{"formula": "GaAl2BN4", "sg": "P3m1", "xc": "PET-OMAD-S (machine-learned potential)", "lowest optical phonon frequency at Γ (imaginary shown as negative) [1/cm]": 128.1}
{"formula": "WTiCN", "sg": "P-3m1", "case": "(0001) in-plane biaxial strain of -1.5%", "xc": "WC", "remark": "doubtful: it includes the strain energy of another functional's geometry", "elastic strain energy [meV atom⁻¹]": 11.05}
{"formula": "Ge2SbScSe5", "case": "2D slab, ε_biax = +1% in plane", "xc": "PBEsol", "remark": "doubtful", "electron effective mass [mₑ]": 0.31}
{"formula": "Nb2Se5", "sg": "C2/m", "xc": "PBE+D2", "average volume per atom [Å3/atom]": 34}
{"formula": "WSeTe", "sg": "P63mc", "xc": "optB88-vdW", "remark": "without LO-TO splitting", "maximum zone-center phonon frequency (no LO-TO splitting) [1/cm]": 268}
{"formula": "MoSSe", "case": "2D slab", "xc": "PBEsol", "remark": "doubtful", "E_vac − E_VBM [eV]": 6.1}
{"formula": "GaAl2Sb2As", "sg": "P3m1", "xc": "PBEsol", "elastic stiffness constant C44 [GPa]": 26.83}
{"formula": "SnGePb3", "sg": "R3m", "xc": "PBEsol", "N(E) within ~0.2 eV of EF [states/eV per atom]": 0.228}
{"formula": "HfWCN", "sg": "P3m1", "xc": "r2SCAN", "N(E) within ~0.2 eV of EF [states/eV per atom]": 0.372, "average Fermi velocity [10⁵ m/s]": 3.612}
{"formula": "ScGaAl2N4", "sg": "P4mm", "case": "under uniaxial strain of -3% in the [100] direction", "xc": "PBEsol", "elastic strain energy [meV atom⁻¹]": 12.29, "uniaxial normal stress (compression negative) [GPa]": -14.19}
{"formula": "NiFe", "sg": "P4/nmm", "case": "starting from the P4/nmm structure", "xc": "PBE", "average volume per atom [Å3/atom]": 11, "lab value": "NiFe (P4/mmm): volume 11.49 Å³/atom (diffraction)"}
{"formula": "BiSbTe", "sg": "P3m1", "case": "under uniaxial strain of +3% in the [1-100] direction", "xc": "PBEsol", "mean ε_trans [%]": -1.091}
{"formula": "MoReS3Se", "sg": "Pm", "xc": "r2SCAN+D3(BJ)", "N(E) within ~0.2 eV of EF [states/eV per atom]": 0.495}
{"formula": "Sn3N4", "sg": "P31c", "xc": "PBEsol", "electron effective mass [mₑ]": 0.10}
{"formula": "antiperovskite ZnCNi3", "case": "(001) in-plane biaxial strain of +1%", "xc": "PBE", "theoretical density [g/cm^3]": 7.755, "average distance from each atom to its closest neighbor [angstrom]": 2.044, "minimum first-shell distance around Zn [angstrom]": 2.670, "longest Zn bond length in the first coordination shell [angstrom]": 2.692}
{"formula": "La2YAl3O9", "sg": "Cmmm", "xc": "PBE", "reciprocal of the direction-averaged inverse hole effective mass [mₑ]": 0.867}
{"formula": "SmCa", "sg": "P4/mmm", "case": "on the lattice of SmLa", "xc": "PBEsol", "average distance from each atom to its closest neighbor [angstrom]": 3.602, "mean distance between the calcium site and the 12 closest atoms [angstrom]": 3.609}
{"formula": "CoNi7Si3Ge", "sg": "Pm", "case": "under uniaxial strain of +1.2% in the [001] direction", "xc": "PET-OMat-S (machine-learned potential)", "average volume per atom [Å3/atom]": 11}
{"formula": "AlInN2", "sg": "P2/m", "case": "ordering with P2/m symmetry, 56% of pairs unlike", "xc": "PBEsol", "average volume per atom [Å3/atom]": 10}
{"formula": "InScN2", "sg": "Cm", "xc": "PET-OMat-S (machine-learned potential)", "lowest optical phonon frequency at Γ (imaginary shown as negative) [1/cm]": 88.60}
{"formula": "Ga5InN6", "sg": "P3m1", "case": "(0001) in-plane biaxial strain of -0.5%", "xc": "GFN1-xTB (tight binding)", "elastic strain energy [meV atom⁻¹]": 0.421, "⟨σ∥⟩ (tension positive) [GPa]": -0.991}
{"formula": "zinc blende SiC", "xc": "GFN1-xTB (tight binding)", "energy relative to the R3m phase [meV atom⁻¹]": -17.05}
{"formula": "La2FeAlO6", "sg": "P4/mmm", "case": "at 4 GPa", "xc": "PBE", "remark": "doubtful", "maximum local spin moment [Bohr magnetons]": 2.249}
{"formula": "GaAl2B3Sb6", "sg": "P3m1", "xc": "PBEsol", "elastic stiffness constant C44 [GPa]": 31.79, "polycrystalline Poisson's ratio ν (Hill average)": 0.273, "Vickers hardness (empirical model) [GPa]": 5.467, "longitudinal wave speed cL in a polycrystal [km/s]": 4.662, "shear sound speed (polycrystalline) [km/s]": 2.607, "elastic-constant Debye temperature TD [K]": 303.7}